Computed values

hexagonal MoP by DFT-PBE (remark: without LO-TO splitting) => ω_max(Γ) 398 cm-1; vs experiment: highest zone-centre phonon = 409 cm⁻¹ (single crystal, Raman at room temperature)
monoclinic Cd₂YNbO₆ (Cc) by MACE-MPA-0 (machine-learned potential) => mean atomic volume 15.4 Å^3/atom